Calculated properties

Mn2YSi2 (Fmmm, #69) by hybrid DFT (HSE06) → DOS within ~0.4 eV of E_F 0.258 states/eV per atom, spin polarization P close to the Fermi level -26.93 %, highest spin moment of any atom 4.070 Bohr magnetons; vs experiment: Mn2YSi2 (I4/mmm): ordered moment = 2.4 μB (for Mn, 80 K, neutron powder diffraction)
ZnCa4Ba (P4/mmm, #123) by r2SCAN+SOC → DOS within ~0.4 eV of E_F 1.074 states/eV per atom
Zr3O2S (P63/mmc) by hybrid DFT (HSE06) → DOS within ~0.4 eV of E_F 0.407 states/eV per atom
Ga2AlZn3Y6 (Immm, #71), +3.6% axial strain along [001] at fixed cross-section by DFT (PBEsol) → DOS within ~0.4 eV of E_F 0.653 states/eV per atom, E_strained − E_unstrained 11.27 meV per atom, uniaxial tensile stress (negative in compression) 4.414 GPa
EuLaPo2 (P4/mmm, #123) by PBEsol+U → DOS within ~0.4 eV of E_F 0.470 states/eV per atom, spin polarization P close to the Fermi level 6.95 %, highest spin moment of any atom 6.750 Bohr magnetons
V (Im-3m, #229) by revTPSS → DOS within ~0.4 eV of E_F 1.643 states/eV per atom, polarization-averaged intraband plasma energy 8.305 eV, orientation-averaged ρλ product 3.422 10⁻¹⁶ Ω m²; vs experiment: plasma energy = 5.16 eV (Drude fit by eye to infrared optical constants)
FeTe (P6_3/mmc, #194) by r2SCAN+rVV10 → DOS within ~0.4 eV of E_F 0.926 states/eV per atom, spin polarization P close to the Fermi level -47.95 %, highest spin moment of any atom 2.790 Bohr magnetons; vs experiment: FeTe (P4/nmm): ordered moment = 2 μB (for Fe, approximate, slightly off-stoichiometric)
In5Mg3Pt4 (P-43m, #215) by WC (remark: doubtful) → DOS within ~0.4 eV of E_F 0.434 states/eV per atom